## bismuth sesquioxide (space group No. 114)
r²SCAN results
cell volume per atom: 17.4 A^3/atom
observed: volume = 16.88 Å³/atom (diffraction)

## Y2V3Ni (space group C2), double counting: fixed, bands: pbesol, kelvin: 600
PBEsol+DMFT at 600 K with a fixed double counting, paramagnetic results
calculated paramagnetic-phase band gap from dynamical mean-field theory: 0.0 eV
DFT+DMFT mass enhancement factor: 1.80
coefficient of the T-linear electronic heat capacity per formula unit in DMFT: 42.7 mJ/(mol K²)
maximum persistent local magnetic moment along one axis in the paramagnetic state (DMFT): 1.10 Bohr magnetons
largest equal-time local moment along one axis in DMFT: 2.27 Bohr magnetons

## cadmium carbodiimide(01-12) surface (space group No. 166)
r²SCAN results
IP: 5.01 eV

## CuNiHfO4 (space group P4/nmm)
r²SCAN+U results
remark: the magnetic order is undecided
net spin moment: 0.14 μB per atom

## Cu3SnO5 (space group No. 194)
r²SCAN+rVV10 results
cell volume per atom: 11.5 A^3/atom

## Cu3AsP (space group No. 107)
r²SCAN+rVV10 results
net spin moment: 0.00 μB per atom

## Li(CF4)2(PF6) (space group No. 2)
r²SCAN+rVV10 results
shear elastic modulus: 7 GPa
Young's modulus of elasticity: 17 GPa

## CuScO (space group No. 143)
r²SCAN results
ΔHf: -2.13 eV per atom

## CrNb12O10 (space group No. 123), j: 0.74, double counting: following, bands: r2scan, kelvin: 600
r²SCAN+DMFT at 600 K with J = 0.74 eV, paramagnetic results
calculated paramagnetic-phase band gap from dynamical mean-field theory: 0.0 eV
maximum persistent local magnetic moment along one axis in the paramagnetic state (DMFT): 1.70 Bohr magnetons
largest equal-time local moment along one axis in DMFT: 2.63 Bohr magnetons

## Sc2WN4 (space group P-6m2)
r²SCAN results
net spin moment: 0.00 μB per atom

## Pd5As3 (space group C2/c)
r²SCAN+rVV10 results
net spin moment: 0.00 μB per atom

## VWO4 (space group No. 65)
r²SCAN+U results
calculated bandgap energy: 0.27 eV

## GdHBr (space group No. 160)
r²SCAN+rVV10 results
net spin moment: 0.00 μB per atom

## ZrTi3C2 (space group No. 164)
r²SCAN results
bulk modulus K: 133 GPa

## Na12Co4O(CO3)8Cl3 (space group No. 2)
r²SCAN+U results
remark: the magnetic order is undecided
net spin moment: 0.10 μB per atom

## Fe2CuGe (space group No. 164)
r²SCAN results
ΔHf: -0.03 eV per atom

## ScZr3N5 (space group No. 11), spin polarisation off
r²SCAN results
density ρ: 5.49 g/cc
crystal binding energy relative to isolated atoms: 6.80 eV per atom

## plumbous fluoride (space group No. 194)
r²SCAN results
net spin moment: 0.00 μB per atom

## α-gallium sesquioxide(01-12) surface (space group No. 167)
r²SCAN results
surface energy per unit area: 1.54 J/m²

## SnSiSe3 (space group No. 72)
rev-vdW-DF2 results
ΔHf: -0.37 eV per atom

## CuGaSi2N4 (space group I-4)
r²SCAN results
density ρ: 5.08 g/cc
crystal binding energy relative to isolated atoms: 5.23 eV per atom

## ScGa3O6 (space group No. 11)
r²SCAN results
density ρ: 5.23 g/cc
energy relative to competing phases: 7 meV atom⁻¹

## Sc7Si3 (space group No. 62)
r²SCAN results
density ρ: 3.11 g/cc
energy relative to competing phases: 70 meV atom⁻¹
crystal binding energy relative to isolated atoms: 4.80 eV per atom
total density of states (TDOS) at EF: 0.61 per eV per atom

## LaBi2ScO6 (space group P21)
r²SCAN+rVV10 results
cell volume per atom: 14.7 A^3/atom